Calculated properties

* ZnGeN2 [P-6m2, hexagonal], at 8 GPa: LDA N(E) within ~0.2 eV of EF 0.285 states/eV per atom
* Mg3S2Se [P-3m1, trigonal], +2% biaxial strain in the (11-20) plane, other dimensions held: LDA lowest Γ-point phonon frequency excluding acoustic modes (imaginary reported as negative) 102.6 cm^-1, one-third of the trace of the high-frequency dielectric tensor 5.907
* rock-salt ZrN [Fm-3m], at 4 GPa: TPSS volume per atom 11.9 Å3/atom [experiment: ZrN (Fm-3m) at ambient pressure: volume 11.99 Å³/atom (diffraction)]
* Li2ScTaRh4 [R-3m, rhombohedral]: MS2 N(E) within ~0.2 eV of EF 0.479 states/eV per atom
* ordered In0.5Ga0.5S [P4/mmm, tetragonal]: PBEsol elastic constant C33 137.3 GPa, elastic constant C44 22.22 GPa
* Ti3Co2Al2 [C2/m, monoclinic], -1.5% biaxial strain in the (001) plane: PBEsol a 10.23 angstrom, b-axis lattice constant 2.851 angstrom, c-axis lattice parameter 6.681 angstrom, mass per unit volume 5.503 g cm⁻³, average nearest-neighbor distance ⟨dNN⟩ 2.487 angstrom, distance from aluminum to the closest atom in its first coordination shell 2.452 angstrom
* MoTe2, two-dimensional (2D) nanosheet: PBEsol conduction band minimum below the vacuum level 3.67 eV
* MnFePd3Co3 [P2/m, monoclinic], +4.5% biaxial strain in the (010) plane, other dimensions held: PBEsol (remark: doubtful) strain-induced change in total energy 56.37 meV/atom
* Sr2ZnMoO6 [Fm-3m, cubic], at 2 GPa: PET-OMat-S (machine-learned potential) volume per atom 12.7 Å3/atom [experiment: Sr2ZnMoO6 (I4/m) at ambient pressure: volume 12.46 Å³/atom (diffraction)]
* Cs2PdC2 [P-3m1, trigonal]: PBE GH 11.47 GPa, polycrystalline Young's modulus (Hill) 30.31 GPa, elastic constant C11 29.71 GPa, elastic constant C12 15.57 GPa, elastic constant C13 8.82 GPa
* LiNbO3 [C2/m, monoclinic]: PBEsol (remark: doubtful: it includes the strain energy of another functional's geometry) formation enthalpy -2.60 eV/atom [experiment: LiNbO3 (rhombohedral, R3c): formation enthalpy -1342 kJ/mol (powder, 298 K, oxide melt solution calorimetry with thermochemical cycle)]
* B2 FeAl: PBEsol volume per atom 11.5 Å3/atom [experiment: volume 12.32 Å³/atom (diffraction)]